Calculated properties

## InGaAsSb (space group R3m), +1.5% uniaxial strain along [11-20]
r2SCAN+rVV10 results
volume per atom: 28.5 Å³ per atom

## SnGe<sub>7</sub>Si<sub>4</sub> (space group Cm)
LDA results
heat of formation: 0.06 eV per atom

## K2Sn2Se5 (space group C2/c)
r2SCAN results
distance from potassium to the closest atom in its first coordination shell: 3.284 Å
first-shell K bond distance (max.): 4.253 Å

## BaSc<sub>2</sub>SnO<sub>6</sub> (space group P4/mmm)
PBEsol results
volume per atom: 13.5 Å³ per atom

## Li<sub>2</sub>TaNbO<sub>6</sub> (space group R3), +2% biaxial strain in the (0001) plane
SevenNet-0 (machine-learned potential) results
volume per atom: 11.3 Å³ per atom

## InGaNAs (space group R3m)
PET-OMat-S (machine-learned potential) results
volume per atom: 19.7 Å³ per atom

## GeBi2Se2Te2, sheet
rev-vdW-DF2 results
calculated bandgap energy: 0.18 eV

## HfNb<sub>2</sub>CN<sub>2</sub> (space group Imm2), +2.4% uniaxial strain along [010]
PBEsol results
D(E) averaged from about 0.2 eV below to about 0.2 eV above E<sub>F</sub>: 0.335 states/eV per atom
strain energy per atom: 11.36 meV atom⁻¹
uniaxial normal stress (compression negative): 13.64 GPa

## TiLi2Al (space group Fm-3m)
LDA results
D(E) averaged from about 0.2 eV below to about 0.2 eV above E<sub>F</sub>: 0.549 states/eV per atom
mean magnitude of the group velocity on the Fermi surface: 3.489 10⁵ m/s

## TaWMo2 (space group Cmm2)
MACE-MPA-0 (machine-learned potential) results
Hill shear modulus: 117.3 GPa
VRH-averaged elastic modulus E: 313.7 GPa
Poisson's ratio (Voigt–Reuss–Hill average): 0.337
v<sub>L</sub> (polycrystal): 5.822 km s⁻¹
polycrystalline shear wave velocity: 2.887 km s⁻¹
θ<sub>D</sub> from the mean sound velocity: 379.6 K

## TiReS<sub>4</sub> (space group P-3m1)
PBE+D3(BJ) results
largest atomic spin magnetic moment: 0.373 μ_B

## LiBiWO6 (space group Imma)
HSE06@PBE results
calculated bandgap energy: 2.80 eV

## wurtzite SiC, +3% biaxial strain in the (0001) plane
EDIP (force field) results
volume per atom: 10.8 Å³ per atom
experimental value: unstrained SiC (P63mc): volume = 10.34 Å³/atom (diffraction)

## Al<sub>2</sub>PBi (space group R-3m)
SevenNet-l3i5 (machine-learned potential) results
wavenumber of the lowest-lying optical phonon at the Brillouin zone centre (negative if imaginary): 54.64 1/cm

## t-Te, +1.5% uniaxial strain along [11-20]
MACE-MPA-0+D3(BJ) (machine-learned potential) results
remark: doubtful: it relaxed to a cell whose proportions differ from the given one's by over 8%; without LO-TO splitting
top zone-centre optical mode: 97 1/cm
experimental value: unstrained Te (trigonal, P3121): highest zone-centre phonon = 140 cm⁻¹ (300 K, Raman scattering)

## Cd6Sb3As (space group R-3m)
MACE-MPA-0 (machine-learned potential) results
wavenumber of the lowest-lying optical phonon at the Brillouin zone centre (negative if imaginary): -47.66 1/cm

## RuNiCu2 (space group P4/mmm)
PBEsol results
D(E) averaged from about 0.2 eV below to about 0.2 eV above E<sub>F</sub>: 1.406 states/eV per atom
mean magnitude of the group velocity on the Fermi surface: 2.092 10⁵ m/s
DOS spin polarization near E<sub>F</sub>: -44.61 %
largest atomic spin magnetic moment: 0.672 μ_B
Drude plasma energy ħω_p averaged over directions: 4.677 eV
unscreened plasma energy in the basal plane: 4.798 eV

## NbTiO<sub>4</sub> (space group Cmmm)
LDA results
remark: doubtful: it includes the strain energy of another functional's geometry
heat of formation: -3.16 eV per atom

## P2-NaCoO<sub>2</sub>
PBE results
heat of formation: -1.29 eV per atom

## B1 LiF
PBE results
remark: without LO-TO splitting
top zone-centre optical mode: 276 1/cm
experimental value: highest zone-centre phonon = 305.2 cm⁻¹

## NaSi (space group Pm-3m)
r2SCAN results
D(E) averaged from about 0.2 eV below to about 0.2 eV above E<sub>F</sub>: 0.375 states/eV per atom
mean magnitude of the group velocity on the Fermi surface: 11.54 10⁵ m/s

## WMoS<sub>2</sub>Se<sub>2</sub> (space group P3m1)
PBE+D3(BJ) results
a: 3.214 Å
c-axis lattice parameter: 12.45 Å
ρ: 7.484 g/cc
average distance from each atom to its closest neighbor: 2.448 Å
distance from sulfur to the closest atom in its first coordination shell: 2.406 Å
first-shell S bond distance (max.): 2.413 Å

## Ca<sub>2</sub>FeMoBi<sub>4</sub> (space group P-4m2)
PBEsol results
D(E) averaged from about 0.2 eV below to about 0.2 eV above E<sub>F</sub>: 0.690 states/eV per atom
DOS spin polarization near E<sub>F</sub>: -18.55 %
largest atomic spin magnetic moment: 2.456 μ_B

## YOI (space group P4/nmm)
PBE results
hole effective mass m<sub>h</sub>* harmonically averaged over directions: 0.647 m0

## YScGaN<sub>3</sub> (space group I4mm)
PBE results
remark: without LO-TO splitting
top zone-centre optical mode: 581 1/cm

## NbN (space group P6<sub>3</sub>/mmc), on the lattice of HfN
PBE results
D(E) averaged from about 0.2 eV below to about 0.2 eV above E<sub>F</sub>: 0.314 states/eV per atom

## InAlGe (space group P6<sub>3</sub>/mmc)
PET-OMat-S (machine-learned potential) results
remark: doubtful: it relaxed to a cell whose proportions differ from the given one's by over 8%
elastic modulus C<sub>44</sub>: 7.23 GPa
Poisson's ratio (Voigt–Reuss–Hill average): 0.401
v<sub>L</sub> (polycrystal): 3.071 km s⁻¹
polycrystalline shear wave velocity: 1.246 km s⁻¹
θ<sub>D</sub> from the mean sound velocity: 146.4 K

## MgPbSe2 (space group R-3m)
LDA results
volume per atom: 24.1 Å³ per atom

## Ru<sub>2</sub>NiSi<sub>6</sub> (space group I4/mmm), on the lattice of Co2NiSi6
r2SCAN results
calculated bandgap energy: 0.00 eV

## Ba3ZrTi2O9 (space group Amm2)
r2SCAN results
remark: doubtful
hole effective mass m<sub>h</sub>* harmonically averaged over directions: 1.449 m0

## alpha-MnTe (space group P63/mmc), -3% biaxial strain in the (0001) plane, other dimensions held
PBEsol results
mean magnitude of the group velocity on the Fermi surface: 3.414 10⁵ m/s
largest atomic spin magnetic moment: 3.867 μ_B
experimental value: unstrained MnTe (NiAs type, P63/mmc): ordered moment = 5 μB (for Mn)

## TiSi (space group Cmmm)
LDA results
polycrystalline shear wave velocity: 3.738 km s⁻¹
θ<sub>D</sub> from the mean sound velocity: 519.4 K